Q: What does GGA-PBE give for Li2AuTl (F-43m)?
A: The density is 9.33 g/cm³, the energy above competing phases is 28 meV/atom, the cohesive energy is 2.43 eV/atom and the states at Fermi level is 0.32 per eV per atom.

Q: What does r²SCAN give for Sc₃Ir₃BeSi₂ (P6̄2m, No. 189)?
A: The energy of formation is -1.1 eV per atom.

Q: What does r²SCAN give for TiWFe₂B₂ (P6̄2m, No. 189)?
A: The net moment is 0.1 μB per atom.

Task: estimate the r²SCAN0 result for BaZnF₄ (Cmc2₁, No. 36).
Answer: net moment 0.0 μB per atom

Q: What does r²SCAN+U give for NiMn2MoO6 (R3) (remark: the magnetic order is undecided)?
A: The largest atomic moment is 4.09 μB, the magnetisation is 0.85 T and the lead of parallel spins over the best other order is -23 meV per magnetic atom.

Q: What does r²SCAN give for CsAgO₂ (Cmcm, No. 63)?
A: The bulk modulus is 29 GPa.

Task: estimate the r²SCAN result for Y₂MnFeO₆ (P2₁/c, No. 14).
Answer: volume 11 Å³ per atom

Q: What does r²SCAN+D4 give for (POCl₃)(P₄O₉) (R3m, No. 160)?
A: The computed least direct gap is 5.36 eV.

Task: estimate the r²SCAN result for Ni₁₂Al (R3̄, No. 148).
Answer: energy of formation -0.1 eV per atom

Q: What does r²SCAN+U+rVV10 give for Rb2LiMoCl6 (R-3m)?
A: The largest atomic moment is 2.13 μB, the magnetisation is 0.00 T and the lead of parallel spins over the best other order is -2 meV per magnetic atom.

Task: estimate the HSEsol result for Tl2MgSiTe4 (I-42m).
Answer: computed least direct gap 0.90 eV, computed band gap with spin-orbit coupling 0.67 eV, density 6.63 g/cm³ and energy above competing phases -17 meV/atom

Q: What does GGA-PBE give for ThOS (P4/nmm, No. 129)?
A: The net moment is 0.0 μB per atom.

Q: What does r²SCAN give for PrPt2Al5 (Immm)?
A: The energy of formation is -1.0 eV per atom.

In experiments on K3VO(CO3)(O2)2 (Cm), the volume is 15.14 Å³/atom (296 K, diffraction).
Task: estimate the r²SCAN result for K₃VO(CO₃)(O₂)₂ (Cm, No. 8).
Answer: volume 15 Å³ per atom

In the lab, FeCrO3 (alloy, R-3c) shows a band gap of 1.67 eV (diffuse reflectance at room temperature). In the lab, FeCrO3 (R-3c) shows a density of 5 g/cm³.
Task: estimate the HSE result for FeCrO3 (R3c).
Answer: computed least direct gap 3.35 eV, density 5.27 g/cm³ and energy above competing phases 9 meV/atom

When Tl2Au4S3 (phase not stated) is measured, the band gap is 1.63 eV (direct).
Q: What does HSE give for Tl₂Au₄S₃ (Pmmn, No. 59)?
A: The computed band gap is 1.8 eV.

Task: estimate the HSE result for Tl₂AgAlF₆ (Fm3̄m, No. 225).
Answer: net moment 0.0 μB per atom

Task: estimate the HSE result for Ca₂AuO₂Br (R3̄m, No. 166).
Answer: net moment 0.0 μB per atom

Task: estimate the GGA-PBE result for Zr₂Fe₃Si (P6₃/mmc, No. 194).
Answer: density 7.26 g/cm³, energy above competing phases -14 meV/atom, cohesive energy 5.83 eV/atom and states at Fermi level 0.51 per eV per atom

Task: estimate the r²SCAN+U result for Rb₂VCl₄F (P4/mmm, No. 123).
Answer: energy of formation -2.2 eV per atom

Q: What does r²SCAN give for TcP₄ (Pbca, No. 61)?
A: The energy of formation is -0.5 eV per atom.

Q: What does r²SCAN+U give for FeHfF₆ (P1̄, No. 2)?
A: The net moment is 0.0 μB per atom.

In the lab, Nb2N (phase not stated) shows a density of 8.31 g/cm³ (X-ray).
Task: estimate the r²SCAN result for Nb2N (I41/amd).
Answer: density 8.31 g/cm³, energy above competing phases 98 meV/atom, cohesive energy 6.84 eV/atom and states at Fermi level 0.44 per eV per atom

Q: What does GGA-PBE give for Ac₂CdTe₄ (Fd3̄m, No. 227)?
A: The density is 5.95 g/cm³, the energy above competing phases is 110 meV/atom and the cohesive energy is 3.72 eV/atom.

Task: estimate the r²SCAN result for Li₃NbO₄ (P3₁21, No. 152).
Answer: density 4.00 g/cm³, energy above competing phases 19 meV/atom and cohesive energy 5.42 eV/atom

Task: estimate the r²SCAN result for ordered Hf₀.₅Zr₀.₅O₂ (Pc, No. 7).
Answer: bulk modulus 214 GPa

Task: estimate the GGA-PBE result for NaBH4 (P42/nmc).
Answer: volume 9 Å³ per atom

Task: estimate the r²SCAN result for NaPtAs (P6₃/mcm, No. 193).
Answer: net moment 0.0 μB per atom

Task: estimate the r²SCAN result for AgScHf₂O₆ (C2/m, No. 12).
Answer: volume 16 Å³ per atom

Task: estimate the GGA-PBE result for Dy₃Pt₈Sb₄ (P4̄3m, No. 215) (remark: 4f levels left out).
Answer: computed band gap 0.0 eV

Q: What does GGA-PBE give for Na₄LiIBr₄ (Cmc2₁, No. 36)?
A: The density is 3.14 g/cm³, the energy above competing phases is 19 meV/atom and the cohesive energy is 2.78 eV/atom.

Q: What does r²SCAN give for Na6CuPd2O6 (C2/m) (remark: the magnetic order is undecided)?
A: The net moment is 0.0 μB per atom.